Simulation summary

With PBE, we obtain for Ba2FeTaO6 (barium iron tantalate) in P4/mmm (remark: not the ground state) a V/N of 13.8 Å³ per atom. With PBE, we obtain for InLuO3 in P6_3/mmc an enthalpy of formation of -2.54 eV per atom. Calculations on LiNbO2 in P63/mmc (+1% biaxial strain in the (0001) plane, other dimensions held) with MACE-MPA-0 (machine-learned potential) yield a lowest q = 0 optical phonon frequency ν_opt (minus sign if imaginary) of 61.34 cm⁻¹. Calculations on NaO3Br in P213 with SevenNet-l3i5 (machine-learned potential) yield a V/N of 15.9 Å³ per atom. Experimentally, it has a volume of 15.09 Å³/atom (diffraction). With PBE, we obtain for chalcopyrite CuGaSe2 in I-42d (at 6 GPa) (remark: without LO-TO splitting) an ω_max(Γ) of 267 cm⁻¹. Experimentally, CuGaSe2 (chalcopyrite, I-42d) at ambient pressure has a highest zone-centre phonon of 273 cm⁻¹ (single crystal, E mode, Raman). Calculations on a sheet of Zn2SSe with PBEsol yield a lowest q = 0 optical phonon frequency ν_opt (minus sign if imaginary) of 53.34 cm⁻¹. Calculations on WHfO4 in I-4m2 with CHGNet 0.3.0 (machine-learned potential) (remark: doubtful: it relaxed to a cell whose proportions differ from the given one's by over 8%) yield a B0 of 137 GPa. Calculations on Cu3NiRu2 in P-3m1 with PBE yield a density ρ of 9.906 g cm⁻³, a mean NN distance of 2.570 angstrom, a lattice parameter along the a axis of 2.622 angstrom, a length of lattice vector c of 12.71 angstrom and a ⟨d⟩ from the Ru site to its 12 NNs of 2.622 angstrom.